formula	symmetry	system	theory	result	experiment
V6O11	P-1	-	r2SCAN+rVV10	maximum local magnetic moment 1.24 μB; saturation magnetization 0.55 T; absolute value of the spin polarization at EF 100 %; energy by which FM order is favored over the best competing order 13 meV per magnetic atom	-
rhombohedral Al4C3	R-3m	face: (1 1 0)	a search for surface states (r2SCAN)	calculated energy range of the band gap covered by surface states 0.45 eV; calculated extent of occupied surface states into the band gap 0.00 eV; calculated intrusion of empty surface bands into the bulk gap 0.45 eV	-
Ba2SrUO6	R-3	-	r2SCAN	volume 17.4 Å^3/atom	-
Sr9Sn3O2	P4/mmm	-	r2SCAN+rVV10	E_form -1.37 eV atom⁻¹	-
Ba2PtCu	R3m	-	rev-vdW-DF2	ρ_calc 6.23 g/cm^3; energy relative to the most stable decomposition products 38 meV/atom; density of states at the Fermi level 1.05 per eV per atom	-
full-Heusler Fe2NbGa	Fm-3m	-	r2SCAN	ρ_calc 8.42 g/cm^3; energy relative to the most stable decomposition products 91 meV/atom; cohesive energy of the solid 4.79 eV atom⁻¹; density of states at the Fermi level 0.39 per eV per atom	-
MgTa2N3	P63/mcm	-	r2SCAN	volume 10.2 Å^3/atom	-
La3Pd4	R-3	-	r2SCAN	ρ_calc 8.51 g/cm^3; energy relative to the most stable decomposition products 8 meV/atom; cohesive energy of the solid 4.88 eV atom⁻¹; density of states at the Fermi level 0.60 per eV per atom	-
CuNbO3	C2/m	-	r2SCAN	calculated VBM–CBM gap 1.24 eV	band gap 2.0 eV (approximate value)
Sc2WRu3(010)	Cmmm	-	RPA, on RPBE's structures	adsorption energy of CO in the random phase approximation -2.04 eV	-
Cs2AsTe3	P21/c	-	r2SCAN+rVV10	G 7 GPa; elastic modulus (E) 18 GPa	-
tetradymite (Bi14Te13S8)	R-3	-	r2SCAN+rVV10	calculated VBM–CBM gap 0.63 eV	-
Bi2Ge2S5	P-3m1	cadmium dopant on a bismuth site	the study of a defect (r2SCAN+rVV10, against HSE06's band edges)	energy of formation of the defect with the Fermi energy at the gap centre, in the growth limit that favours it -0.27 eV	-
ZnAlAsS	Pmm2	-	r2SCAN	G 39 GPa; elastic modulus (E) 99 GPa	-
Ag8PtIn7Te8Se8(010)	P1	-	r2SCAN+rVV10	surface energy γ 0.56 J/m²	-
dhcp Sm	P63/mmc	-	r2SCAN	volume 34.1 Å^3/atom	Sm (R-3m): volume 33.12 Å³/atom (diffraction)
zinc-blende InAs	-	-	r2SCAN	ρ_calc 5.53 g/cm^3; energy relative to the most stable decomposition products -309 meV/atom; cohesive energy of the solid 3.02 eV atom⁻¹	density 5.655 g/cm³ (single crystal, 293 K), cohesive energy 549 kJ/mol (zinc blende)
LuSnSbO6(10-11)	P312	-	r2SCAN	surface energy γ 1.25 J/m²	-
Hf8Zr7ReO32	P1	-	HSE06	calculated VBM–CBM gap 3.15 eV	-
CaSn2O5	Cmcm	-	G0W0 with spin-orbit coupling	calculated VBM–CBM gap 3.92 eV	-
Zn8O2(AsO3)(BO3)2(OH)3	C2	-	r2SCANh	calculated VBM–CBM gap 1.60 eV	-
AgMg2GaTe4	I-42m	lithium dopant on a magnesium site	the study of a defect (r2SCAN+rVV10, against HSE06's band edges, with one trapped carrier's self-interaction removed)	energy of formation of the defect with the Fermi energy at the gap centre, in the growth limit that favours it 0.06 eV	-
Cd4OS3	Pmn21	-	r2SCAN	ρ_calc 5.14 g/cm^3; energy relative to the most stable decomposition products 37 meV/atom; cohesive energy of the solid 2.87 eV atom⁻¹	-
Nb3V5(010)	Cmmm	-	r2SCAN	surface energy γ 2.33 J/m²	-
BaSi4O9	P321	-	r2SCAN, of the electrons alone, at long wavelengths	index of refraction (n) 1.692; linear birefringence 0.037	-
Ag2Te4O11	P-1	-	r2SCAN	ρ_calc 6.66 g/cm^3; energy relative to the most stable decomposition products 0 meV/atom; cohesive energy of the solid 3.59 eV atom⁻¹	-
W11Al4	P-1	-	r2SCAN	E_form 0.04 eV atom⁻¹	-
GdFeNi4(20-21)	P-6m2	-	r2SCAN	surface energy γ 1.95 J/m²	-
FeCo5Ga6	Immm	-	r2SCAN	G 89 GPa; elastic modulus (E) 226 GPa	-
Sr2PdCu(100)	P21/m	-	r2SCAN+rVV10	surface energy γ 0.48 J/m²	-
In2TeSe	P-6m2	neutral vacancy on the selenium sublattice, μ_Se at the Se-rich limit	r2SCAN+rVV10	defect formation energy 2.97 eV	-
vysotskite (PdS)	P42/m	(121) slab	RPBE	adsorption energy of intact H2O (RPBE) -0.52 eV	-